Computed values

## cubic ReNi2Si (Fm-3m, #225), using the MnNi2Si cell parameters
optB86b-vdW results
remark: doubtful
magnetic moment per atom: 0.00 μ_B/atom

## orthorhombic YAgSTe (Pmm2, #25), -2% (001) biaxial strain
r²SCAN results
unit-cell parameter a: 4.337 Å
b: 5.053 Å
cell parameter along the c axis: 4.634 Å
density: 5.827 g/cm^3
mean NN distance: 2.657 Å
shortest bond length from Ag to its first coordination sphere: 2.586 Å

## cubic LiF (Fm-3m, #225), +1.6% [001] uniaxial strain
PBEsol results
V/N: 8.1 A^3/atom
observed: unstrained LiF (Fm-3m): volume = 8.17 Å³/atom (diffraction)

## rhombohedral InAl3O6 (R3, #146)
PBE results
CBM effective mass: 0.35 m_e

## rhombohedral GeBiSbTe4 (R3m, #160)
rev-vdW-DF2 results
unit-cell parameter a: 4.326 Å
cell parameter along the c axis: 41.09 Å
density: 6.837 g/cm^3
mean NN distance: 3.028 Å

## rhombohedral Mg2CdZn5S8 (R3m, #160)
LAK results
remark: doubtful: it includes the strain energy of another functional's geometry
formation energy from the elements: -1.22 eV/atom

## AuGaGeSe4 (I-4)
mBJ results
remark: doubtful
hole effective mass mh* harmonically averaged over directions: 0.364 m_e

## orthorhombic Li2Ag2Sn2Sb3As (Fmm2, #42), -1.6% (100) biaxial strain
PET-OMat-S (machine-learned potential) results
V/N: 26.7 A^3/atom

## MgCu3O4 (Amm2)
revPBE results
magnetic moment per atom: 0.00 μ_B/atom

## cubic AlIn3P4 (P-43m, #215)
r²SCAN results
CBM effective mass: 0.14 m_e

## orthorhombic Co2NiSi6 (Cmcm, #63)
PBEsol results
computed bandgap energy: 0.00 eV

## monoclinic Ni4GeSi3 (P21/m, #11)
SevenNet-0 (machine-learned potential) results
GH: 35.79 GPa
Young's modulus (Voigt–Reuss–Hill average): 99.73 GPa
νH: 0.393
polycrystalline longitudinal elastic wave velocity vl: 5.601 km s⁻¹
transverse wave speed cT in a polycrystalline solid: 2.350 km s⁻¹
Debye temperature from elastic constants: 340.6 K